Simulation summary

| Compound | Space group | System | lab value | Functional | V/N [Å³/atom] |
|---|---|---|---|---|---|
| boron nitride (BN) | F$\bar{4}$3m, #216 | -3% uniaxial strain along [110] | unstrained BN (F-43m): volume = 5.91 Å³/atom (diffraction) | SevenNet-0 (machine-learned potential) | 5.8 |
| ScYAlN$_{3}$ | P3m1, #156 | - | - | r2SCAN+rVV10 | 11.4 |
| CSi$_{3}$ | P3m1, #156 | - | - | DFT (PBE) | 14.9 |
| Cu2O | Pn-3m | at 20 GPa | Cu2O (Pn-3m) at ambient pressure: volume = 12.96 Å³/atom (diffraction) | MACE-MPA-0 (machine-learned potential) | 11.7 |
| rock-salt germanium(II) sulfide | Fm$\bar{3}$m, #225 | - | GeS (Pnma): volume = 20.54 Å³/atom (diffraction) | rSCAN | 19.5 |
| AlB2-type titanium diboride | P6/mmm, #191 | at 2.5 GPa | TiB2 (P6/mmm) at ambient pressure: volume = 8.55 Å³/atom (diffraction) | MS2 | 8.4 |
| zinc-blende boron monophosphide | F$\bar{4}$3m, #216 | at 20 GPa | BP (F-43m) at ambient pressure: volume = 11.77 Å³/atom (diffraction) | PBE+D3 | 10.7 |
| W$_{3}$Nb | Pm$\bar{3}$m, #221 | - | - | r2SCAN meta-GGA | 16.8 |
| carborundum (SiC) | P$\bar{6}$m2, #187 | - | SiC (R3m): volume = 10.36 Å³/atom (diffraction) | DFT (PBE) | 11.1 |
| antifluorite Rb2S | Fm-3m | - | volume = 37.31 Å³/atom (diffraction) | r2SCAN+rVV10 | 38.3 |
| ordered In0.25Ga0.25Al0.5N | I-4 | - | - | PET-OMAD-S (machine-learned potential) | 11.8 |
| rutile zinc(II) fluoride | - | at 12 GPa | ZnF2 (P42/mnm) at ambient pressure: volume = 11.56 Å³/atom (293 K, diffraction) | AM05 | 10.7 |